HSE06@PBE gives LuTaO4 (space group P-4m2) (at 12 GPa) a theoretical band gap of 4.4 eV.
PBEsol predicts that CaF2-type NiSi2 (-3% uniaxial strain along [001], other dimensions held) (remark: without LO-TO splitting) has a highest zone-center phonon of 375 cm-1.
PBE predicts that a freestanding sheet of WMo2S6 has an electron affinity of 4.3 eV.
PET-OMAD-S (machine-learned potential) predicts that Ta2Nb4AsP5 (space group Imm2) has a shear modulus (Hill average) of 95.33 GPa and a Young's modulus (Hill average) of 243.3 GPa.
PBE gives W5Mo2C7 (space group Cm) (+3.6% uniaxial strain along [001], other dimensions held) a theoretical band gap of 0.0 eV.
WC gives ZnS2 (space group Pa-3) a theoretical band gap of 1.3 eV. As measured, it has a band gap of 2.7 eV.
SCAN predicts that RhCuAl4 (space group Cmmm) (at 5 GPa) has a density of states within about 0.2 eV of the Fermi level of 0.379 states/eV per atom.
PBE0@PBE gives ZnCd3S4 (space group Cm) a theoretical band gap of 3.0 eV.
PBE+U predicts that NaNi4F13 (space group I-4) has a volume of 11 Å³/atom.
SCAN predicts that CsCl-type CsI (space group Pm-3m) (at 4 GPa) (remark: doubtful) has a hole mass (harmonic mean over directions) of 0.733 m_e.
r2SCAN predicts that Hg2O (space group Pn-3m) (remark: doubtful) has a density of states within about 0.2 eV of the Fermi level of 0.239 states/eV per atom.
PBE predicts that SbAgF4 (space group R-3m) has an electron effective mass of 0.76 m_e.
PBEsol predicts that Ni2Au2In3Sn3 (space group P3m1) (+1.6% biaxial strain in the (10-10) plane) has a density of states within about 0.2 eV of the Fermi level of 0.343 states/eV per atom, an energy relative to the unstrained cell of 4.534 meV/atom and a mean in-plane stress, positive in tension of 2.183 GPa.
CHGNet 0.3.0 (machine-learned potential) gives hexagonal MoP (-2.25% biaxial strain in the (0001) plane) a volume of 14 Å³/atom. In the lab, unstrained MoP (P-6m2) shows a volume of 14.35 Å³/atom (diffraction).
PBEsol predicts that Cd2Zn8S8TeSe (space group Pm) (+1.5% uniaxial strain along [100]) has a longest distance from S to its first shell of neighbours of 2.521 Å and a mean transverse strain of -0.449 %.
PBEsol gives LiCuO2 (space group R-3m) (remark: not the ground state) a volume of 9 Å³/atom.